We ran r²SCAN on lutetium metaphosphate (LuP3O9) (R32, No. 155) and found that its V/N is 19.4 A^3/atom. As measured, LuP3O9 (Cc) has a volume of 14.19 Å³/atom (293 K, diffraction).
When HgNpO4 (Cmmm) is calculated with r²SCAN, the V/N is 15.4 A^3/atom.